Computed values

DFT-r2SCAN run on NaLi3V2F12 in P1 finished: net spin moment = 0.11 Bohr magnetons per atom
DFT (LDA) run on BiSbTe3, 2D sheet, +1% biaxial strain in its plane finished: ionization energy = 5.35 eV
DFT-PBE run on In3ScO6 in #146, -3% biaxial strain in the (0001) plane finished: mean atomic volume = 12.6 A^3/atom
MACE-MPA-0 (machine-learned potential) run on tetragonal tungsten silicide in #139, -1.6% biaxial strain in the (001) plane finished: E_strained − E_unstrained = 14.98 meV atom⁻¹, average in-plane stress (tensile positive) = -11.40 GPa
DFT-PBE run on nitrate of potash (KNO3) in #155 finished: mean atomic volume = 18.0 A^3/atom; vs measured: KNO3 (R3m): volume 15.92 Å³/atom (diffraction)
DFT-PBEsol run on MnFeNiO4 in #74 finished: lattice parameter a = 5.824 Å, b = 5.825 Å, length of lattice vector c = 8.132 Å, D_calc = 5.622 g/cm3, mean distance to the closest neighbouring atom = 1.909 Å, d_min(Fe–first shell) = 1.878 Å
DFT-PBEsol run on PtPdZn2 in Pmmm, +1% biaxial strain in the (001) plane finished: theoretical band gap = 0.00 eV
PBE+U run on MnInF5 in #63 finished: lattice parameter a = 4.028 Å, b = 10.72 Å, length of lattice vector c = 10.32 Å